samarium orthoaluminate perovskite
functional: r²SCAN0
volume: 10.3 Å³/atom
measured: volume = 10.46 Å³/atom (diffraction)

α-nickel monosulfide (P6_3/mmc)
functional: MS2
volume: 14.0 Å³/atom
measured: volume = 13.60 Å³/atom (diffraction)

PbFCl-type lanthanum oxide chloride
functional: HSE06
volume: 19.5 Å³/atom
measured: volume = 19.47 Å³/atom (293 K, diffraction)

C40 TaSi2 (P6422)
functional: PBE+D3
volume: 14.2 Å³/atom
measured: volume = 14.47 Å³/atom (diffraction)

beta-K2SO4-type thallium(I) selenate
functional: r²SCAN+rVV10
volume: 18.1 Å³/atom
measured: volume = 18.91 Å³/atom (diffraction)

L12 LuPt3 (Pm-3m)
functional: AM05
volume: 16.2 Å³/atom
measured: volume = 16.33 Å³/atom (diffraction)

calcite-type vanadium(III) borate (R-3c)
functional: revPBE+D3
volume: 8.9 Å³/atom
measured: volume = 8.64 Å³/atom (diffraction)

tetragonal ferrous selenide
functional: r²SCANh
volume: 22.8 Å³/atom
measured: volume = 19.68 Å³/atom (293 K, diffraction)

orthorhombic K4Nb2S11 (Pca2_1)
functional: PBE
volume: 27.7 Å³/atom
measured: volume = 25.87 Å³/atom (293 K, diffraction)

orthorhombic CdCsGdSe3 (Cmcm)
functional: r²SCAN+D4
volume: 31.9 Å³/atom
measured: volume = 31.48 Å³/atom (153 K, diffraction)

KTaO3 (Pm-3m)
functional: LAK
volume: 12.9 Å³/atom
measured: volume = 12.69 Å³/atom (298 K, diffraction)

Cu3Au-type Cu3Pt
functional: LAK
volume: 13.3 Å³/atom

hexagonal BIn2O12P3 (P6_3/m)
functional: LDA
volume: 12.2 Å³/atom
measured: volume = 12.42 Å³/atom (293 K, diffraction)

MnBr2 (P-3m1)
functional: r²SCAN+rVV10
volume: 26.5 Å³/atom

orthorhombic barium manganese tetrafluoride (Cmc2_1)
functional: r2SCAN
volume: 15.8 Å³/atom
measured: volume = 16.13 Å³/atom (296 K, diffraction)

Na3VB6O13 (P212121)
functional: vdW-DF3-opt2
volume: 10.6 Å³/atom
measured: volume = 10.77 Å³/atom (273 K, diffraction)